Calculated properties

1. NbS3-I in P-1: HSE calculated energy gap 1.09 eV; vs measured: band gap = 1.0 eV (photoconduction edge)
2. marcasite-type osmium diantimonide, element: Sb: PBEsol, harmonic one-dimensional root mean square displacement of antimony atoms at 298 K (PBEsol) 0.063 angstrom